First-principles data

LDA run on Sc2ZrWRu4 (R-3m) finished: computed bandgap energy = 0.0 eV
r²SCAN+rVV10 run on CeNi3 (Pm-3m) finished: computed bandgap energy = 0.0 eV
HSE06 run on SrO2 (Pa-3) finished: computed bandgap energy = 5.2 eV
HSE06 run on Sc2TiO5 (C2/c) finished: computed bandgap energy = 4.7 eV
GW (G0W0 from r²SCAN) run on hexagonal perovskite BaNiO3, start: r²SCAN finished: computed bandgap energy = 2.9 eV
LAK run on Ba20Ca20Mg19Si3P38 (Cm) finished: computed bandgap energy = 0.9 eV
r²SCAN+rVV10 run on RbCuSe (Pnma) finished: computed bandgap energy = 0.5 eV
HSE06 run on KBaVO3(SeO3) (Pbcm) finished: computed bandgap energy = 3.2 eV
HSE06 run on Ga4Al2O9 (C2/m) finished: computed bandgap energy = 4.7 eV
HSE06 run on ZnBe2S3 (Cmc21) finished: computed bandgap energy = 4.8 eV
HSE06 run on Mg10Ni3O16 (Pmmn) finished: computed bandgap energy = 2.8 eV
HSE06 run on Ca4PbO5 (I4) finished: computed bandgap energy = 3.6 eV
G0W0 with spin-orbit coupling run on CaMgSe2 (Fd-3m) finished: computed bandgap energy = 4.2 eV
r²SCAN+D4 run on beta-GaSe (P63/mmc) finished: computed bandgap energy = 1.5 eV [observed: band gap = 2.0 eV]
HSE06 run on Sr3AlN3 (P21/c) finished: computed bandgap energy = 2.5 eV
r2SCAN run on Ca3ZnO4 (P2/m) finished: computed bandgap energy = 3.3 eV
HSE06 run on CoZr16Br31 (R3m) finished: computed bandgap energy = 1.0 eV
HSE06 run on La4N2S3 (Pnnm) finished: computed bandgap energy = 1.9 eV
HSE06 run on MgAl10O16 (R3m) finished: computed bandgap energy = 6.6 eV
HSE06 run on LiAl7V5S16 (P1) finished: computed bandgap energy = 2.7 eV
HSE06 run on Ni5Cu6Ga (P63) finished: computed bandgap energy = 0.0 eV
HSE06 run on Ba2In2Te3 (I213) finished: computed bandgap energy = 1.3 eV
HSE06 run on Pr2Ti3O9 (C2) (remark: 4f levels left out) finished: computed bandgap energy = 3.6 eV
HSE06 run on Na4CaPbIn2SeS7 (Pm) finished: computed bandgap energy = 0.6 eV